DFT results

orthorhombic PtSiSb in Pbca, neutral Pt_Si, relative to the pure elements, supercell of 24 atoms by HSE06 (remark: doubtful: it includes the strain energy of another functional's geometry) -> formation energy 1.92 eV
trigonal Ti₃VC₂Sb₂(11-20) in P3m1, t_film = 4.8 Å by HSE06 -> mean density of states in a window of roughly ±0.2 eV centred on EF 0.335 states/eV per atom
monoclinic Pd₅Zn₆(010) in C2/m, t_film = 12.8 Å by r2SCAN+D3(BJ) -> surface energy γ 1.57 J/m^2
orthorhombic Sr₃Al₂Sn₂(100) in Immm, t_film = 4.5 Å by HSE06 (remark: doubtful: it includes the strain energy of another functional's geometry) -> surface energy γ 0.79 J/m^2
cubic NbGe(001) in P2₁3, t_film = 7.6 Å by PBEsol -> mean density of states in a window of roughly ±0.2 eV centred on EF 0.608 states/eV per atom
antiperovskite Na₃TeH by PBEsol -> lattice constant a 4.706 Å, D_calc 3.148 g/cm^3, average nearest-neighbor distance ⟨dNN⟩ 2.548 Å, average nearest-neighbor distance around Te (CN = 12) 3.328 Å [lab value: a = 4.763 Å (cubic antiperovskite, 300 K, synchrotron powder XRD)]
rock salt yttrium nitride, Au_Y, 1 out of 16 by HSE06 -> computed largest Eg near the Fermi energy 0.614 eV, computed energy of the lowest unoccupied state relative to the highest occupied state 0.000 eV [lab value: undoped YN (Fm-3m): band gap = 1.5 eV]
tetragonal ZrNbO₄(110) in I4₁md, t_film = 7.2 Å by r2SCAN -> surface energy γ 1.13 J/m^2